r2SCAN meta-GGA run on Ag2NiSn (space group Fm-3m, no. 225) (remark: doubtful: it includes the strain energy of another functional's geometry) finished: E_f = 0.2 eV atom⁻¹
PBE+D3(BJ) run on Al2Te3 (space group P-3m1, no. 164), +2.4% uniaxial strain along [11-20] finished: electronic density of states near the Fermi level (within about 0.2 eV) = 0.328 states/eV per atom, strain-induced change in total energy = 3.220 meV/atom, σ (uniaxial, tension positive) = 1.598 GPa
MACE-MPA-0 (machine-learned potential) run on RbLi4La (space group P6/mmm, no. 191), -2% uniaxial strain along [0001] finished: volume per atom = 36 Å³ per atom
HSE06@PBE run on GeBi2S2Te2, sheet (remark: doubtful: the step to a band edge, which was taken from another method's bands, may not hold here) finished: valence band maximum below the vacuum level = 5.3 eV
AM05 run on B27 FeB, spins ferromagnetic finished: volume per atom = 8 Å³ per atom; vs expt.: FeB (Pnma): volume = 8.23 Å³/atom (300 K, diffraction)
GGA-PBE run on VCoSi (space group F-43m, no. 216), +2% uniaxial strain along [001] finished: computed minimum direct band gap = 0.911 eV
DFT-LDA run on Cd5S2SeTe2 (space group R3m, no. 160), -0.75% uniaxial strain along [0001] finished: volume per atom = 28 Å³ per atom
GGA-PBEsol run on InAlSb2 (space group P3m1, no. 156), -1% uniaxial strain along [11-20] (remark: without LO-TO splitting) finished: highest phonon wavenumber at q = 0 (without LO–TO splitting) = 306 cm^-1
MEAM (force field) run on MnFe2Ni (space group P3m1, no. 156) finished: G_Hill = 53.49 GPa, Young's modulus (Voigt–Reuss–Hill average) = 145.0 GPa, C11 = 249.0 GPa, C12 = 140.2 GPa, C13 = 114.3 GPa, C33 = 267.8 GPa
r2SCAN meta-GGA run on B2 MnNi (space group Pm-3m) (remark: not the ground state) finished: net spin moment = 0.0 μ_B/atom
GGA-PBE run on Li2NiAlO4 (space group C2/m) finished: net spin moment = 0.1 μ_B/atom
MACE-MPA-0 (machine-learned potential) run on RuCuAl2 (space group P4mm, no. 99) finished: bulk modulus = 152 GPa
r2SCAN+D3(BJ) run on ZnTe (space group F-43m, no. 216) finished: volume per atom = 28 Å³ per atom; vs expt.: volume = 28.08 Å³/atom (diffraction)
CHGNet 0.3.0 (machine-learned potential) run on MgCo2O3 (space group Cmc21) finished: volume per atom = 12 Å³ per atom
r2SCAN meta-GGA run on GdCo3B2 (space group P6/mmm, no. 191), +3% uniaxial strain along [0001], other dimensions held finished: electronic density of states near the Fermi level (within about 0.2 eV) = 0.495 states/eV per atom, near-E_F spin polarization = -23.16 %, maximum site-projected spin moment = 6.793 μ_B
MACE-MPA-0 (machine-learned potential) run on Y2ScInN4 (space group R-3m) finished: G_Hill = 105.8 GPa, Young's modulus (Voigt–Reuss–Hill average) = 262.0 GPa, C11 = 329.3 GPa, C12 = 97.69 GPa, C13 = 79.75 GPa, C33 = 332.0 GPa
PBE+D3(BJ) run on BeBrF (space group Ima2, no. 46) finished: ρ_calc = 2.773 g/cc, average nearest-neighbour interatomic distance = 1.779 Å, a-axis lattice constant = 4.804 Å, lattice parameter b = 5.927 Å, unit cell dimension c = 9.077 Å, mean F-site bond distance (CN = 2) = 1.567 Å
r2SCAN+rVV10 run on PdSn4 (space group Ccce, no. 68) finished: electronic density of states near the Fermi level (within about 0.2 eV) = 0.327 states/eV per atom
revPBE+D3(BJ) run on Cu2GaBTe4 (space group I-4, no. 82) finished: hole conductivity effective mass (directional harmonic mean) = 0.224 m0
PET-OMat-S (machine-learned potential) run on BiNb2AsS4 (space group P-3m1, no. 164) finished: volume per atom = 21 Å³ per atom
GGA-PBE run on Cu2FeSn (space group Amm2, no. 38) finished: volume per atom = 14 Å³ per atom
rigid-ion Morse (force field) run on GeSiO4 (space group I41md), +1.5% uniaxial strain along [001] finished: strain-induced change in total energy = 2.663 meV/atom, σ (uniaxial, tension positive) = 6.247 GPa
PBE+D3(BJ) run on SnGe3Si2N8 (space group Pm), +1.5% biaxial strain in the (001) plane, other dimensions held finished: electron effective mass = 0.29 m0
GGA-PBE run on ZrSiO4 (space group P2/c, no. 13), at 1.5 GPa finished: volume per atom = 11 Å³ per atom; vs expt.: ZrSiO4 (I41/amd) at ambient pressure: volume = 10.91 Å³/atom (diffraction)
PET-OMat-S (machine-learned potential) run on RuCo2NiSi8 (space group P2/m), +1% biaxial strain in the (001) plane finished: volume per atom = 14 Å³ per atom
GGA-PBEsol run on SnO, sheet finished: CBM depth below vacuum = 2.5 eV
r2SCAN meta-GGA run on Ge2Si (space group Pmn21), -3% uniaxial strain along [001] finished: computed minimum direct band gap = 0.340 eV
GGA-PBE run on Fe3Pt2Ni3 (space group P4mm, no. 99) finished: net spin moment = 1.4 μ_B/atom
GGA-PBEsol run on Mo4SSeTe6, sheet, -3% biaxial strain in its plane finished: electronic density of states near the Fermi level (within about 0.2 eV) = 0.336 states/eV per atom, strain-induced change in total energy = 21.09 meV/atom, average in-plane stress σ_2D (+ tensile, − compressive) = -7.359 N/m
PBE+D3(BJ) run on AuYH4 (space group Cmmm, no. 65), at 4.5 GPa finished: electronic density of states near the Fermi level (within about 0.2 eV) = 0.091 states/eV per atom
GGA-PBE run on Pd4GeSi (space group C2/m, no. 12) finished: ρ_calc = 9.596 g/cc, average nearest-neighbour interatomic distance = 2.522 Å, a-axis lattice constant = 13.75 Å, lattice parameter b = 3.875 Å, unit cell dimension c = 8.520 Å, lattice angle β of the conventional cell = 126.6 degrees
PET-MAD-S 1.6 (machine-learned potential) run on YGaN2 (space group R-3m, no. 166) finished: volume per atom = 12 Å³ per atom